Computed values

Crystal  Space group  Case  lab value  Theory  Remark  Result
AlInAsSb  R3m  point defect S_As, 1/7 substitution  -  GGA-PBEsol  -  unit-cell edge length a 4.307 Å; c lattice constant 21.20 Å; avg. dopant–NN distance (4 neighbors) 2.595 Å; ΔV_atom/V_atom -0.007 %
tantalum dioxide (TaO2)  I4_1/amd  -  -  rev-vdW-DF2  -  mean density of states in a window of roughly ±0.2 eV centred on E_F 0.225 states/eV per atom
TiHfGeSi3  C2  (100)-oriented surface, thickness t = 8.6 Å  -  optB88-vdW  doubtful: it includes the strain energy of another functional's geometry  specific surface energy 1.69 J/m2
B2 MgAu  Pm-3m  -  -  GGA-PBEsol  -  mean density of states in a window of roughly ±0.4 eV centred on E_F 0.278 states/eV per atom; Hill shear modulus 33.12 GPa; polycrystalline Young's modulus (Hill) 88.91 GPa; elastic constant C11 112.2 GPa; elastic constant C12 84.81 GPa; elastic constant C44 58.92 GPa
SrCu2Sb2  P4/nmm  (100) surface, 6.8 Å film  -  r²SCAN  -  specific surface energy 0.64 J/m2
kesterite-type copper zinc tin sulfide  -  -  -  GGA-PBEsol  -  theoretical max. energy gap near E_F 0.428 eV; theoretical E_gap (HOMO-LUMO) 0.020 eV
Bi4AsTe4Cl  C2/m  sheet, 1 layer  -  PBE+D3(BJ)  -  valence band maximum below the vacuum level 4.90 eV
hafnia (HfO2)  Pbca  -  a = 5.06, b = 10.017, c = 5.228 Å (diffraction, on the paper's own axes); HfO2 (phase not stated): density 10.2 g/cm³  GGA-PBEsol  -  unit-cell edge length a 5.152 Å; b 5.270 Å; c lattice constant 10.11 Å; D_calc 10.19 g cm⁻³; mean nearest-neighbour distance 2.089 Å; shortest interatomic distance 2.048 Å
copper indium sulfide (CuInS2)  P6_3/mmc  -  CuInS2 (chalcopyrite, I-42d): density 4.75 g/cm³  GGA-PBE  -  unit-cell edge length a 3.938 Å; c lattice constant 14.05 Å; D_calc 4.267 g cm⁻³; mean nearest-neighbour distance 2.265 Å; shortest interatomic distance 2.134 Å
Pb2GaHg2Pt  R-3m  -  -  SevenNet-0 (machine-learned potential)  doubtful: it relaxed to a cell whose proportions differ from the given one's by over 8%  bulk elastic modulus 36 GPa
SnPS3  R-3  sheet, 1 layer  -  LDA  -  hole effective mass (harmonic mean over directions) 8.798 m₀
Si3GeSn2  P3m1  -  -  SevenNet-0 (machine-learned potential)  without LO-TO splitting  ω_max(Γ) 399 cm^-1
ordered In0.75Ga0.25N  P-43m  point defect Vac_In⁰, 32-site supercell  -  GGA-PBEsol  -  mean outward NN displacement Δr around the defect 0.175 Å; maximum atomic displacement in the host lattice 0.181 Å
Al6WTi  C2/m  point defect C_i⁰, 24-site supercell  -  r²SCAN  -  maximum atomic displacement in the host lattice 0.160 Å
MoO3  R-3m  -  -  GGA-PBEsol  doubtful  mean density of states in a window of roughly ±0.4 eV centred on E_F 0.199 states/eV per atom
Mg4Se3Te  Cm  (010) surface, 10.7 Å film  -  HSE  -  valence band maximum below the vacuum level 6.52 eV
ordered Sc0.75Al0.25N  C2/m  (010)-oriented surface, thickness t = 6.2 Å  -  r2SCAN+D3(BJ)  doubtful: it includes the strain energy of another functional's geometry  specific surface energy 3.01 J/m2
Cu2MoTi  Pmn2_1  (100)-oriented surface, thickness t = 4.4 Å  -  MACE-MPA-0 (machine-learned potential)  -  specific surface energy 1.53 J/m2
diamond cubic silicon  -  -  band gap 1.1 eV (diamond structure, 0 K)  LDA  -  theoretical E_gap 0.51 eV
rhombohedral Sb2Se3  R-3m  sheet, 2 layers  Sb2Se3 (Pnma): electron affinity 4.15 eV  rev-vdW-DF2  -  electron affinity (EA) 5.11 eV
silicon dioxide (SiO2)  Pna2_1  -  SiO2 (P3221): volume 12.56 Å³/atom (diffraction)  GGA-PBE  -  volume 15.4 Å^3/atom
PdPt3Si4  Pm  point defect Ge_Si (site 3 of 4), 1/16 substitution  -  GGA-PBEsol  -  mean density of states in a window of roughly ±0.4 eV centred on E_F 0.247 states/eV per atom
Ba3B6Sn2O16  P-1  -  -  GGA-PBEsol  -  D_calc 4.826 g cm⁻³; mean nearest-neighbour distance 1.616 Å; unit-cell edge length a 5.144 Å; b 7.682 Å; c lattice constant 8.909 Å; average distance from Sn to its 4 nearest neighbors 1.981 Å
ReSTe  I-4m2  neutral Te vacancy, 24-atom cell  -  r²SCAN  doubtful  total spin moment m_s of the cell 0.445 μB; largest on-site spin moment 0.333 μB